Calculated properties

tetragonal Li2B4O7 (I4_1cd, tetragonal) / MACE-MPA-0 (a learned potential that was trained on PBE), at its own relaxed structure and not DFT's / enthalpy of formation -2.39 eV/atom; vs expt.: formation enthalpy = -3377 kJ/mol (tetragonal)
hexagonal Pt2B (P6_3/mmc, hexagonal) / PBE+D3 / enthalpy of formation -0.17 eV/atom
orthorhombic FeLa4Sb2Se10 (Pbcm, orthorhombic) / revPBE / enthalpy of formation -1.22 eV/atom
zircon-type CrYO4 / r2SCAN+D3 (remark: D3 may have made this false) / enthalpy of formation -2.85 eV/atom
B2 AlIr / PBE+D3 / enthalpy of formation -0.97 eV/atom; vs expt.: formation enthalpy = -185.5 kJ/mol (powder, direct synthesis calorimetry)
rhombohedral CrBr3 / revPBE (remark: it relaxed far from the starting structure) / enthalpy of formation -0.82 eV/atom; vs expt.: formation enthalpy = -427 kJ/mol (298 K)
In4(P2S6)3 (P21/c) / r2SCAN+D3 / enthalpy of formation -0.50 eV/atom
tetragonal CuGd2O4 (I4/mmm, tetragonal) / revPBE / enthalpy of formation -2.46 eV/atom
c-Zr3N4 / PBE+D3 / enthalpy of formation -1.65 eV/atom
PbAlO(BO3) (Pnma) / BEEF-vdW / enthalpy of formation -2.33 eV/atom
cubic Laves phase Fe2Lu / revPBE+D3 / enthalpy of formation -0.19 eV/atom
C40 CrSi2 (P6222) / BEEF-vdW, with its ensemble's spread / enthalpy of formation -0.34 eV/atom; vs expt.: formation enthalpy = -24 kcal/mol (C40)
monoclinic CrP4 (C2/c, monoclinic) / r2SCAN / enthalpy of formation -0.31 eV/atom
B1 HfN / PBEsol / enthalpy of formation -1.90 eV/atom; vs expt.: formation enthalpy = -88.24 kcal/mol (cubic)
infinite-layer NiLaO2 / r2SCAN / enthalpy of formation -2.46 eV/atom
tetragonal Ag2Sc (I4/mmm, tetragonal) / r2SCAN0 / enthalpy of formation -0.28 eV/atom